First-principles data

CsAu in Pm-3m; PET-MAD-S 1.6 (machine-learned potential); atomic volume: 38.5 Å^3/atom; vs experiment: volume 38.71 Å³/atom (diffraction)
Rb$_2$Au$_2$Zr$_2$PN$_3$ in Fmm2; PET-OMAD-S (machine-learned potential); atomic volume: 24.9 Å^3/atom
MnPtNi$_6$ in P4/mmm, external pressure of 10 GPa; DFT (PBE); atomic volume: 11.2 Å^3/atom
Hf2ZrTiO8 in Pm, +4.5% biaxial strain in the (010) plane; SevenNet-0+D3(BJ) (machine-learned potential); atomic volume: 11.9 Å^3/atom
NaBBr4 in Cmcm; PET-OMAD-S+D3(BJ) (machine-learned potential); atomic volume: 26.4 Å^3/atom
SiO$_2$ in Ama2; PBEsol+D3(BJ); atomic volume: 14.6 Å^3/atom; vs experiment: SiO2 (P3121): volume 12.56 Å³/atom (diffraction)
In$_5$Al$_2$N$_7$ in C2, -1.6% biaxial strain parallel to (001); GFN1-xTB (tight binding); atomic volume: 15.5 Å^3/atom
Ti$_2$BiAlO$_6$ in P4/mmm, external pressure of 5 GPa; MACE-MPA-0 (machine-learned potential); atomic volume: 12.0 Å^3/atom